hexagonal Na₂SnTeO₆ [P6₃22, No. 182] / r2SCAN+rVV10 / volume 13.2 Å³/atom; vs lab value: Na2SnTeO6 (P21/c): volume 11.35 Å³/atom (diffraction)
orthorhombic W₃ReB₄ [Imm2, No. 44] / r2SCAN meta-GGA / volume 10.2 Å³/atom
BeAlBO4 [R3] / r2SCAN meta-GGA / volume 8.6 Å³/atom
cubic Th₄C₃O [Pm3̄m, No. 221] / r2SCAN meta-GGA / volume 18.6 Å³/atom
trigonal ScHf₁₀N₁₂ [P3m1, No. 156] / r2SCAN meta-GGA / volume 11.8 Å³/atom
half-Heusler MgCuSb [F4̄3m, No. 216] / r2SCAN meta-GGA / volume 19.7 Å³/atom; vs lab value: volume 19.55 Å³/atom (diffraction)
rhombohedral NaLa₈H₈S₆ [R3m, No. 160] / r2SCAN meta-GGA / volume 19.6 Å³/atom
tetragonal ScHfCN [P4/nmm, No. 129] / r2SCAN meta-GGA / volume 12.0 Å³/atom